crystal; space group; theory; remark; top optical phonon [cm-1]; measured
Cu2Ti3O8; C2/m; r2SCAN; without LO-TO splitting; 700; -
Ba3GaN3; P63/m; r2SCAN; without LO-TO splitting; 575; -
3R-CaGe2; R-3m; r2SCAN; without LO-TO splitting; 238; -
dittmarite-type KMgPO4·H2O; -; r2SCAN; without LO-TO splitting; 3577; -
DyTiO3Cl; C2/m; r2SCAN; without LO-TO splitting; 767; -
Sr2MnHfSe5; Cmc21; r2SCAN+rVV10; without LO-TO splitting; 280; -
Sr2ZnO3; Immm; r2SCAN; "has imaginary modes; without LO-TO splitting"; 531; -
ScGa2AlO6; C2/c; r2SCAN; without LO-TO splitting; 775; -
MgNb3O8; Cm; r2SCAN; "has imaginary modes; without LO-TO splitting"; 924; -
LaHfTaO6; P-31c; r2SCAN; without LO-TO splitting; 740; -
double perovskite Ba2CoWO6; -; r2SCAN+U; without LO-TO splitting; 812; highest zone-centre phonon = 800 cm⁻¹ (powder, Raman)
K8Bi2Se; Immm; r2SCAN+rVV10; without LO-TO splitting; 157; -